| formula | space group | case | method | remark | result | expt. |
|---|---|---|---|---|---|---|
| tetragonal BaFScTe₂ | #123 | - | PBEsol | - | K_0 55 GPa | - |
| Ruddlesden-Popper O₄Sr₂Ti | - | [110]–[001] shear strain: +4.5% | optB88-vdW | - | calculated energy band gap 2.04 eV | unstrained O4Sr2Ti (I4/mmm): band gap = 3.52 eV (powder, 295 K, diffuse reflectance) |
| VSn2PtSe8 | P3m1 | +1.6% uniaxial strain along [0001] | HSE06 | - | total magnetic moment per atom 0.09 Bohr magnetons per atom | - |
| monoclinic Ag₂PtSn₄ | #12 | - | vdW-DF-cx | doubtful: it includes the strain energy of another functional's geometry | formation energy per atom -0.21 eV/atom | - |
| α-GeSe | #62 | +1.5% axial strain in the [010] direction | r2SCAN | doubtful | direction-averaged hole mass m_h (harmonic mean) 0.394 m₀ | - |
| monoclinic C₄S₆ | #14 | under an applied pressure of 3 GPa | r2SCAN+D4 | doubtful | m_e* 0.99 m₀ | - |
| tetrataenite (FeNi) | - | - | MACE-MPA-0 (machine-learned potential) | - | average volume per atom 11.4 Å^3/atom | volume = 11.49 Å³/atom (diffraction) |
| orthorhombic Hf₃Pd₄Si₄ | #71 | at the lattice parameters of Nb₃Pd₄Si₄ | r2SCAN+SOC | doubtful: the average over energy may be far from the value at the Fermi level itself, and can even change the other way | electronic density of states near the Fermi level (within about 0.4 eV) 0.299 states/eV per atom | - |
| rhombohedral Mg₂Pb₃Se₅ | #166 | - | MACE-MPA-0 (machine-learned potential) | - | stiffness matrix element C44 33.99 GPa; VRH Poisson's ratio 0.291; polycrystalline longitudinal sound velocity 3.498 km/s; isotropic aggregate V_S 1.900 km/s; elastic Debye temperature θ_D 212.3 K | - |
| orthorhombic GeIn₂S | #43 | - | PET-OMat-S (machine-learned potential) | - | average volume per atom 29.1 Å^3/atom | - |
| trigonal Hg₃Mg₃S₄Te₂ | #156 | - | r2SCAN | - | density 5.351 g/cc; mean nearest-neighbor separation 2.568 Å; unit-cell parameter a 4.266 Å; lattice constant c 20.83 Å; average of the 4 shortest interatomic distances from the Mg site 2.571 Å | - |
| hexagonal O₃W | #191 | - | r2SCAN+rVV10 | - | formation energy per atom -1.97 eV/atom | O3W (P21/c): formation enthalpy = -842.9 kJ/mol, or -2.184 eV/atom |
| orthorhombic Al₃In₅PSb₇ | #25 | - | PET-OMAD-S (machine-learned potential) | - | lowest optical phonon frequency at Γ (imaginary shown as negative) 31.40 cm⁻¹ | - |
| tetragonal Co₅Fe₃Mn₂ | #123 | - | BLYP | - | calculated energy band gap 0.00 eV | - |
| tetragonal Fe₃Ir | #123 | (001) biaxial strain, ε = +3.6% | PBEsol+DMFT | - | largest screened d-shell local moment in the paramagnetic phase 2.299 μ_B; maximum short-time (τ = 0) d-shell moment 2.643 μ_B | - |
| rhombohedral Ge₄Pb | #166 | at the lattice parameters of SnGe₄ | r2SCAN | - | electronic density of states near the Fermi level (within about 0.2 eV) 0.209 states/eV per atom | - |
| SnGe3Si6 | Imm2 | +0.75% shear strain between [001] and [010] | PBEsol | doubtful: the gap is so narrow that the bands may be crossed or inverted | calculated direct band gap 0.030 eV | - |
| hexagonal CaO₃Pt | #186 | - | PBEsol | - | formation energy per atom -1.48 eV/atom | - |
| KSeO4 | P-1 | - | TASK | - | m_e* 2.89 m₀ | - |
| rhombohedral Co₂GaPtSc₄ | #166 | - | r2SCAN | - | formation energy per atom -0.71 eV/atom | - |
| Ag2TeCl6 | R-3 | +1% biaxial strain in the (11-20) plane, other dimensions held | LC-ωPBE | - | calculated direct band gap 8.120 eV | - |
| tetragonal CrPbRh₂ | #139 | - | LDA | - | electronic density of states near the Fermi level (within about 0.4 eV) 0.622 states/eV per atom; maximum local spin moment 2.479 μ_B | - |
| ZrTe | P-6m2 | +1.2% uniaxial strain along [11-20] | r2SCAN | - | electronic density of states near the Fermi level (within about 0.2 eV) 0.146 states/eV per atom; E(ε) − E(0) 0.940 meV per atom; uniaxial stress (tension positive) 1.109 GPa | - |
| tetragonal Fe₂Ga₂Ir₂TiZr | #82 | - | r2SCAN | - | electronic density of states near the Fermi level (within about 0.4 eV) 0.441 states/eV per atom; energy relative to the P4̄m2 ordering with 100% unlike pairs 126.8 meV per atom | - |
| cubic CuSbSn | #216 | - | AM05+SOC | - | calculated energy band gap 0.00 eV | - |
| tetragonal NOSn₄ | #109 | - | PBEsol | - | average volume per atom 21.7 Å^3/atom | - |
| trigonal CoH₆RbZn | #149 | - | LDA | without LO-TO splitting | ω_max(Γ) 1956 cm⁻¹ | - |
| Rh3Ga | Fm-3m | - | MACE-MPA-0 (machine-learned potential) | doubtful: the cell is unstable against strain in DFT | stiffness matrix element C11 169.3 GPa; stiffness matrix element C12 251.6 GPa; stiffness matrix element C44 64.81 GPa | - |
| tetragonal AgPd₃Sc₂ | #99 | - | MACE-MPA-0 (machine-learned potential) | - | average volume per atom 17.8 Å^3/atom | - |
| Li7Al | P-1 | - | LDA | - | K_0 24 GPa | - |
| triclinic Cu₂In₂MgS₅ | #1 | P1 atomic arrangement | PBEsol | - | energy relative to the Cm ordering 17.64 meV per atom | - |
| tetragonal CaGe₄O₄ | #141 | - | MACE-MPA-0 (machine-learned potential) | without LO-TO splitting | ω_max(Γ) 860 cm⁻¹ | - |